Simulation summary

Compound & Space group & System & Theory & Volume per atom [Å^3/atom] & experiment \\
\hline
Mg3TaAu4 & P4/mmm & - & BLYP & 18.5 & - \\
YCo2NiGa4 & R-3m & -1.5% uniaxial strain along [0001] & MACE-MPA-0 (machine-learned potential) & 15.1 & - \\
CdBi2S4 & R-3m, No. 166 & uniaxially strained by +0.75% along [1-100] & HSE06+D3 & 24.6 & - \\
IrCuAl2 & Cmme & -2.4% uniaxial strain along [010] & r2SCAN+D3(BJ) & 12.9 & - \\
ZrTiIr & Imma, No. 74 & -1% biaxial strain parallel to (001) & PBEsol & 16.9 & - \\
MgSnC2N4 & R-3m, No. 166 & - & mBEEF & 13.5 & - \\
β-PbO & Pbcm & at 2 GPa & HSE06+D3 & 18.5 & PbO (Pbcm) at ambient pressure: volume 19.22 Å³/atom (diffraction) \\
ZnZrO3 (zinc zirconate) & I4/mcm, No. 140 & - & r2SCAN & 12.4 & - \\